{"formula": "TiCo2NiSi2", "sg": "Pmn21", "xc": "DFT-PBEsol", "mean atomic volume [Å³ per atom]": 11.7}
{"formula": "Co3Al4", "sg": "No. 166", "xc": "r2SCAN+rVV10", "mean atomic volume [Å³ per atom]": 12.6}
{"formula": "BeCdSe2", "sg": "I-42d", "xc": "PET-OMat-S (machine-learned potential)", "mean atomic volume [Å³ per atom]": 22.7}
{"formula": "ordered Ba3Al0.5Ga1.5GeSi", "sg": "No. 1", "xc": "MACE-MPA-0 (machine-learned potential)", "mean atomic volume [Å³ per atom]": 31.1}
{"formula": "TiS5", "sg": "No. 63", "xc": "MACE-MPA-0+D3(BJ) (machine-learned potential)", "mean atomic volume [Å³ per atom]": 20.5}
{"formula": "ZrTaAu8", "sg": "No. 65", "xc": "EAM (force field)", "remark": "doubtful: it relaxed to a cell whose proportions differ from the given one's by over 8%", "mean atomic volume [Å³ per atom]": 18.1}
{"formula": "Gd3Ag3Si2Ge", "sg": "No. 189", "xc": "SevenNet-0 (machine-learned potential)", "mean atomic volume [Å³ per atom]": 21.0}
{"formula": "TiTa2Mo", "sg": "No. 71", "xc": "PET-MAD-S 1.6 (machine-learned potential)", "mean atomic volume [Å³ per atom]": 17.3}
{"formula": "InAl2AsSb2", "sg": "Cm", "xc": "SevenNet-0 (machine-learned potential)", "mean atomic volume [Å³ per atom]": 29.8}
{"formula": "Cu2HgSnS4", "sg": "I-42m", "xc": "DFT-HSE06", "mean atomic volume [Å³ per atom]": 21.6}
{"formula": "L10 PdHg", "experiment": "volume = 16.95 Å³/atom (diffraction)", "xc": "DFT (LDA)", "mean atomic volume [Å³ per atom]": 16.4}
{"formula": "ordered Ag2Te0.5Se2.5", "sg": "No. 87", "xc": "DFT-r2SCAN", "mean atomic volume [Å³ per atom]": 21.8}
{"formula": "ZrInSb2", "sg": "No. 38", "xc": "r2SCAN+SOC", "mean atomic volume [Å³ per atom]": 25.1}
{"formula": "CaSn2Ge2O9", "sg": "No. 5", "xc": "DFT-HSE06", "mean atomic volume [Å³ per atom]": 13.6}
{"formula": "La3Ag3Ga6AlIn2", "sg": "F222", "xc": "MACE-MPA-0 (machine-learned potential)", "mean atomic volume [Å³ per atom]": 21.9}
{"formula": "CrMnRuAs", "sg": "No. 216", "xc": "PET-OMat-S (machine-learned potential)", "mean atomic volume [Å³ per atom]": 12.9}
{"formula": "YSc4AlN6", "sg": "P3m1", "xc": "DFT-HSE06", "mean atomic volume [Å³ per atom]": 11.3}
{"formula": "Pb3SrO4", "sg": "Cmmm", "xc": "DFT-PBEsol", "mean atomic volume [Å³ per atom]": 17.2}
{"formula": "Cu2Al3", "sg": "P-3m1", "xc": "DFT-r2SCAN", "mean atomic volume [Å³ per atom]": 14.5}
{"formula": "K2HgCl4", "sg": "No. 12", "experiment": "K2HgCl4 (Pnma): volume = 30.60 Å³/atom (diffraction)", "xc": "DFT-PBEsol", "mean atomic volume [Å³ per atom]": 28.5}
{"formula": "WC-type RuB", "xc": "DFT-PBEsol", "mean atomic volume [Å³ per atom]": 9.9}
{"formula": "Sr3PtAl3Sn2", "sg": "No. 189", "xc": "r2SCAN-L", "mean atomic volume [Å³ per atom]": 25.3}
{"formula": "ordered Cs1.5Rb0.5NaAs", "sg": "No. 156", "xc": "DFT-r2SCAN", "mean atomic volume [Å³ per atom]": 39.5}
{"formula": "AgCu5", "sg": "Cmmm", "xc": "PET-OMAD-S (machine-learned potential)", "mean atomic volume [Å³ per atom]": 12.2}